Computed values

compound  symmetry  system  theory  remark  result  observed
Cd2AsI  P3m1  -  B3PW91  -  computed bandgap energy 0.83 eV  -
Ga5P3As2  Imm2, #44  -  DFT (PBEsol)  -  effective mass of electrons 0.08 m_0  -
cubic ZrPbO3  Pm-3m, #221  -  DFT (PBE)  -  Voigt–Reuss–Hill shear modulus 79.41 GPa; Hill Young's modulus E_H 203.7 GPa; elastic modulus C11 293.1 GPa; elastic modulus C12 87.56 GPa; elastic modulus C44 66.78 GPa  C11 = 180.3 GPa (cubic perovskite, single crystal, paraelectric phase, softened close to the antiferroelectric transition temperature, Brillouin light scattering), C44 = 71.3 GPa (cubic perovskite, single crystal, paraelectric phase, about 151 K above the antiferroelectric transition, Brillouin light scattering)
Zn3Pb2P2O2  I4/mmm, #139  -2.4% uniaxial strain along [100]  PBE+D3(BJ)  -  mean atomic volume 16.3 Å³ per atom  -
Ga3Ge2  P4/mbm  -  WC  doubtful  near-Fermi-level density of states (DOS, window half-width ≈ 0.2 eV) 0.374 states/eV per atom  -
Si5GeN8  Pm  +0.75% biaxial strain in the (001) plane  SevenNet-l3i5+D3(BJ) (machine-learned potential)  -  mean atomic volume 10.8 Å³ per atom  -
Zr2Hf3O10  I4/mmm, #139  +3% biaxial strain in the (001) plane  r2SCAN meta-GGA  -  average in-plane stress (tensile positive) 17.92 GPa  -
Ga4N3P  P-6m2, #187  -  PBE+D3(BJ)  -  crystallographic density D_x 4.882 g/cm^3; mean nearest-neighbour distance 2.002 Å; lattice parameter a 3.468 Å; cell length c 11.49 Å; Ga-site bond length averaged over the 3 nearest neighbours 2.002 Å  -
InLiTl2Cl6  P-3m1, #164  -1% uniaxial strain along [0001]  PET-OMat-S (machine-learned potential)  -  strain energy 0.285 meV atom⁻¹; uniaxial stress (tension positive) -0.308 GPa  -
VTaSe5  I4mm, #107  -  DFT (PBEsol)  -  mean atomic volume 36.2 Å³ per atom  -
InCuCs2I6  Fm-3m, #225  at 1 GPa  MACE-MPA-0+D3(BJ) (machine-learned potential)  -  mean atomic volume 37.5 Å³ per atom  -
TiN  P6_3/mmc, #194  on the lattice of ZrN  vdW-DF-C09  doubtful  ⟨v_F⟩ 2.871 10⁵ m/s  -
Na4SeSO8  F222, #22  -3.6% uniaxial strain along [100], other dimensions held  DFT (PBEsol)  -  effective mass of electrons 0.66 m_0  -
half-Heusler CoTiSb  -  -2% biaxial strain in the (111) plane  DFT (PBEsol)  -  lattice parameter a 5.776 Å; crystallographic density D_x 7.886 g/cm^3; mean nearest-neighbour distance 2.480 Å; shortest Ti nearest-neighbour distance 2.473 Å; longest center-to-vertex distance in the Ti coordination polyhedron 2.583 Å; out-of-plane strain ε_⊥ for the (111) orientation 1.816 %  unstrained CoTiSb (half-Heusler, MgAgAs type, F-43m): a = 5.882 Å (ceramic, 300 K, X-ray powder diffraction with Ge standard)
zinc-blende SiGe  F-43m, #216  -  revPBE  -  ΔE (vs. P-3m1 phase) -2.12 meV atom⁻¹  -
GeSi3  P-4m2, #115  -  DFT (PBEsol)  -  lattice parameter a 3.888 Å; cell length c 5.494 Å; crystallographic density D_x 3.136 g/cm^3; mean nearest-neighbour distance 2.372 Å; shortest Si nearest-neighbour distance 2.363 Å; longest center-to-vertex distance in the Si coordination polyhedron 2.398 Å  -